{"compound": "diamond (carbon)", "system": "-2% biaxial strain in the (001) plane", "method": "PET-MAD-S 1.6 (machine-learned potential)", "V/N [A^3/atom]": 5.4, "observed": "unstrained C (Fd-3m): volume 5.67 Å³/atom (diffraction)"}
{"compound": "AlCSiZr", "space_group": "No. 123", "method": "MACE-MPA-0 (machine-learned potential)", "V/N [A^3/atom]": 15.8}
{"compound": "rock salt calcium selenide", "system": "at 6 GPa", "method": "MACE-MPA-0 (machine-learned potential)", "V/N [A^3/atom]": 24.2}
{"compound": "zinc blende ZnS", "system": "at 6 GPa", "method": "r²SCAN+D3(BJ)", "V/N [A^3/atom]": 18.0, "observed": "ZnS (F-43m) at ambient pressure: volume 19.78 Å³/atom (diffraction)"}
{"compound": "O3-NaO2Rh", "method": "PBE", "V/N [A^3/atom]": 11.3, "observed": "volume 10.75 Å³/atom (diffraction)"}
{"compound": "Cu3Pt", "space_group": "No. 221", "method": "PW91", "V/N [A^3/atom]": 12.9}
{"compound": "δ′-niobium nitride", "system": "+1% biaxial strain in the (0001) plane", "method": "r²SCAN", "V/N [A^3/atom]": 10.8, "observed": "unstrained NbN (P63/mmc): volume 10.55 Å³/atom (diffraction)"}
{"compound": "orthorhombic iron diselenide", "system": "-1.2% biaxial strain in the (100) plane", "method": "WC", "V/N [A^3/atom]": 15.7, "observed": "unstrained FeSe2 (Pnnm): volume 16.51 Å³/atom (148 K, diffraction)"}
{"compound": "hexagonal InGaO3", "space_group": "P63/mmc", "system": "at 3 GPa", "method": "PET-MAD-S 1.6+D3(BJ) (machine-learned potential)", "V/N [A^3/atom]": 11.2, "observed": "InGaO3 (P63/mmc) at ambient pressure: volume 11.42 Å³/atom (diffraction)"}
{"compound": "perovskite cesium cadmium fluoride", "method": "PBEsol", "V/N [A^3/atom]": 17.8}
{"compound": "aluminum monoiodide", "space_group": "No. 194", "method": "PBEsol", "V/N [A^3/atom]": 31.9}
{"compound": "dibarium nitride", "space_group": "No. 166", "method": "r²SCAN", "V/N [A^3/atom]": 35.6, "observed": "volume 35.03 Å³/atom (293 K, diffraction)"}
{"compound": "γ-copper(I) bromide", "system": "at 2 GPa", "method": "PBE+D3", "V/N [A^3/atom]": 22.0, "observed": "CuBr (F-43m) at ambient pressure: volume 23.03 Å³/atom (diffraction)"}
{"compound": "B2AsN", "space_group": "P-4m2", "method": "PET-OMAD-S (machine-learned potential)", "V/N [A^3/atom]": 9.5}
{"compound": "InAlN2", "space_group": "P3m1", "method": "PBEsol", "V/N [A^3/atom]": 12.9}
{"compound": "ordered Ta0.5Nb0.5N", "space_group": "No. 187", "system": "2 + 2 superlattice", "method": "PBEsol", "V/N [A^3/atom]": 10.6}
{"compound": "Cu2La", "space_group": "No. 191", "system": "+1.6% uniaxial strain along [0001]", "method": "PBE", "V/N [A^3/atom]": 20.9, "observed": "unstrained Cu2La (P6/mmm): volume 20.76 Å³/atom (diffraction)"}
{"compound": "ordered In0.5Al0.5Sb", "space_group": "No. 156", "method": "r²SCAN", "V/N [A^3/atom]": 32.2}
{"compound": "zinc blende germanium carbide", "space_group": "No. 216", "method": "GFN1-xTB (tight binding)", "V/N [A^3/atom]": 12.4}
{"compound": "AlAs2B", "space_group": "No. 115", "system": "at 2 GPa", "method": "PBE", "V/N [A^3/atom]": 18.1}
{"compound": "TiAl3-type Ga3Ta", "method": "r²SCAN", "V/N [A^3/atom]": 15.6, "observed": "volume 16.05 Å³/atom (diffraction)"}
{"compound": "C11b Ni2Ta", "system": "+2% uniaxial strain along [110]", "method": "EAM (force field)", "remark": "doubtful: it relaxed to a cell whose proportions differ from the given one's by over 8%", "V/N [A^3/atom]": 12.8, "observed": "unstrained Ni2Ta (I4/mmm): volume 13.23 Å³/atom (diffraction)"}
{"compound": "B2 CuPd", "system": "+2% uniaxial strain along [110]", "method": "r²SCAN", "V/N [A^3/atom]": 13.3, "observed": "unstrained CuPd (Pm-3m): volume 13.34 Å³/atom (diffraction)"}
{"compound": "B11 AgZr", "system": "+2.4% uniaxial strain along [110]", "method": "PET-MAD-S 1.6 (machine-learned potential)", "V/N [A^3/atom]": 20.3, "observed": "unstrained AgZr (P4/nmm): volume 19.85 Å³/atom (diffraction)"}
{"compound": "SrAlSiH", "space_group": "P3m1", "method": "LDA", "V/N [A^3/atom]": 17.9}
{"compound": "B11 AgTi", "method": "MACE-MPA-0 (machine-learned potential)", "V/N [A^3/atom]": 17.6, "observed": "AgTi (P4/mmm): volume 17.17 Å³/atom (diffraction)"}
{"compound": "sodium yttrium sulfide", "space_group": "No. 166", "method": "LDA", "V/N [A^3/atom]": 21.2, "observed": "volume 22.49 Å³/atom (302 K, diffraction)"}
{"compound": "L12 ScAl3", "space_group": "Pm-3m", "method": "optB88-vdW", "V/N [A^3/atom]": 17.3}
{"compound": "cubic cadmium telluride", "method": "LDA", "V/N [A^3/atom]": 32.6, "observed": "volume 34.01 Å³/atom (diffraction)"}
{"compound": "B2GaP3", "space_group": "No. 156", "method": "PET-MAD-S 1.6 (machine-learned potential)", "V/N [A^3/atom]": 14.3}
{"compound": "L12 trinickel silicide", "system": "at 1.5 GPa", "method": "AM05", "V/N [A^3/atom]": 10.2}
{"compound": "rock salt yttrium monosulfide", "method": "PBEsol", "V/N [A^3/atom]": 20.3, "observed": "volume 20.65 Å³/atom (diffraction)"}